Crystal & Symmetry & System & Functional & Remark & Magnetic moment per atom [μB/atom] & experiment \\
\hline
Mn$_2$CoS$_2$O$_4$ & Cm & under uniaxial strain of -1.6% in the [010] direction & rVV10 & - & 0.6 & - \\
Cr4FeAl5 & P4/mmm & - & DFT-PBEsol & - & 1.1 & - \\
CoB & P-6m2 & on the lattice of RuB & DFT-PBEsol & - & 0.2 & - \\
HfTaTi$_2$O$_8$ & C2/m & - & DFT-HSE06 & - & 0.1 & - \\
NdIrSb & I4$_1$md & - & PBEsol+SOC & - & 1.0 & - \\
U$_2$Pd$_2$Sn & P4/mbm & - & MS-PBEl & - & 0.9 & - \\
CoNi$_3$Pt$_4$ & I4/mmm & - & DFT-PBEsol & - & 0.7 & - \\
ScMn2Ga4 & I4/mmm & - & DFT-r2SCAN & - & 0.8 & - \\
URuAl$_5$ & P4/mmm & - & DFT-PBEsol & not the ground state & 0.2 & - \\
FePdS2 & P-6m2 & -3% uniaxial strain along [0001], other dimensions held & DFT (LDA) & - & 0.0 & - \\
copper(II) tantalate & Cmmm & - & HLE17 & - & 0.1 & - \\
HfMn$_2$Ga$_5$ & I4/mmm & FM & vdW-DF-cx & - & 0.6 & - \\
TiMnFe$_4$ & F$\bar{4}$3m & - & WC & - & 1.7 & - \\
SrBiFeSnO$_6$ & R3 & - & B1WC & not the ground state & 0.5 & - \\
VPt$_3$Se$_6$Te$_2$ & P3m1 & under uniaxial strain of +2% in the [11$\bar{2}$0] direction & HSE06+D3(BJ) & - & 0.1 & - \\
Co$_2$PtPd & P4/nmm & - & PBEsol+SOC & - & 1.1 & - \\
Mn$_2$CoAl & F$\bar{4}$3m & (110) in-plane biaxial strain of +1.5% & SCAN & - & 2.0 & Mn2CoAl (F-43m): net moment = 0.482 μB/atom (on a polycrystal) \\
Mn$_2$Ni$_2$PdCu & I4mm & - & DFT-PBEsol & - & 1.5 & - \\
CrCo$_4$Ga$_3$ & P4/mmm & - & DFT-PBEsol & - & 0.4 & CoCr0.25Ga0.75 (alloy): saturation moment per atom = 0.35 μB (0 K, quenched, bulk magnetic measurements) \\
Y5CoHg4 & P4/mmm & - & DFT-HSE06 & - & 0.1 & - \\
TiNiCo$_6$ & P4/mmm & P4/mmm chemical order, 33% hetero-pairs & DFT-r2SCAN & doubtful & 1.1 & - \\
MnFeCo2Pt6 & P21/m & - & DFT-PBEsol & not the ground state & 1.2 & - \\
TiCu$_3$ & Pm$\bar{3}$m & - & HSE03 & - & 0.6 & - \\
FeTaNbO$_6$ & Cm & uud state & TASK & - & 0.1 & - \\
BaRuNi$_3$O$_8$ & R$\bar{3}$m & - & DFT-r2SCAN & - & 0.5 & - \\
TiCo & Pm$\bar{3}$m & under uniaxial strain of -1.2% in the [111] direction & PBEsol+SOC & doubtful & 0.3 & - \\
TaFeAgO$_6$ & P312 & at the lattice parameters of TaRuAgO$_6$ & DFT-PBEsol & - & 0.3 & - \\
ReCo$_2$Ge & Fm$\bar{3}$m & at the lattice parameters of MnCo$_2$Ge & DFT-PBEsol & - & 0.3 & - \\
Hf$_2$Mn$_4$Al$_3$ & P$\bar{3}$m1 & at the lattice parameters of Ti$_2$Mn$_4$Al$_3$ & DFT-PBEsol & - & 0.3 & - \\
TiFeO$_3$ & Pm$\bar{3}$m & - & DFT-r2SCAN & - & 1.0 & - \\
Ca$_3$FeRuS$_8$ & R3m & - & DFT-HSE06 & - & 0.3 & - \\
Hf$_3$VS$_4$Se$_4$ & P$\bar{3}$m1 & - & r2SCAN+D3(BJ) & - & 0.1 & - \\